First-principles data

| crystal | space group | system | functional | computed band gap [eV] | measured |
|---|---|---|---|---|---|
| cubic silicon | Ia-3, no. 206 | uniaxial [111] strain of +2.4% | AM05 | 0.00 | unstrained Si (BC8, Ia-3): band gap 0.03 eV (direct) |
| Na2PdH6 | Fm-3m | +3% uniaxial strain along [001], other dimensions held | DFT-LDA | 2.65 | - |
| triclinic Mg2Si3GeO10 | P-1, no. 2 | - | DD-r2SCANH | 8.24 | - |
| cubic TiZrBa2O6 | Fm-3m, no. 225 | uniaxial [111] strain of -1.5% | GLLB-SC | 4.63 | unstrained TiZrBa2O6 (alloy, Pm-3m): band gap 3.3 eV (diffuse reflectance) |
| Sr7CaAs4 | R3m | - | HISS | 0.00 | - |
| Mg2YAg3 | P4/mmm | on the lattice of Mg2YPd3 | DFT-LDA | 0.00 | - |
| ZnN6 | P21/c | +1.5% uniaxial strain along [010] | DD-r2SCANH | 6.60 | - |
| tetragonal MoCs2OBr5 | I4mm, no. 107 | cell parameters taken from Cs2MoOCl5 | HSE | 2.29 | - |
| InGaAlN3 | Cm | - | GGA-PBEsol | 1.24 | - |
| tetragonal La2AsS | P4/mmm, no. 123 | - | r²SCAN | 0.00 | - |
| tetragonal Nb2ScSi | P4/mmm, no. 123 | cell parameters taken from ScNb2Al | optB88-vdW | 0.00 | - |
| monoclinic ScAlN2 | C2/m, no. 12 | ε_biax = +1.5% in the (100) plane | HSE | 1.99 | - |
| Au2AgZn | R-3m | on the lattice of Au2AgAl | BEEF-vdW | 0.00 | - |
| orthorhombic ZnCd3S4 | Pmm2, no. 25 | - | WC | 1.04 | - |
| GePdNi2Si2 | P4mm | - | HSE | 0.00 | - |
| orthorhombic barium platinate | Cmcm, no. 63 | cell parameters taken from SrPtO3 | mBJ | 1.50 | - |